Computed values

compound, space group, case, theory, calculated smallest direct gap [eV], experiment
Cd2STe, Pmc21, "(010) surface, 15.0 Å film", DFT (PBEsol), 0.739, -
rhombohedral ZrBaO3, R-3c, "(11-20)-oriented surface, 8.9 Å thick film", hybrid DFT (HSE06), 5.128, "bulk ZrBaO3 (cubic perovskite, Pm-3m): smallest direct gap = 5.3 eV (Gamma-Gamma)"
orthorhombic MgSr2Sb2, Cmc21, "(100)-oriented surface, 4.7 Å thick film", hybrid DFT (HSE06), 1.001, -
orthorhombic Ag2GeSSe2, Cmc21, "(100)-oriented surface, 18.2 Å thick film", HISS, 1.913, -
trigonal Zn2CaP2, P-3m1, "(10-11)-oriented surface, 9.2 Å thick film", HSE06@PBE, 1.820, -
tetragonal Ge3Si, I-42d, "(110)-oriented surface, 15.9 Å film with H-terminated surfaces", HISS, 1.718, -
monoclinic TiZnLa2O6, P21/c, "(010)-oriented surface, 5.6 Å thick film", DFT (r2SCAN), 3.841, "bulk TiZnLa2O6 (P21/c): band gap = 3.9 eV (powder, diffuse reflectance)"
monoclinic RuPS, P21/c, "(001)-oriented surface, 10.8 Å thick film", MVS, 0.560, -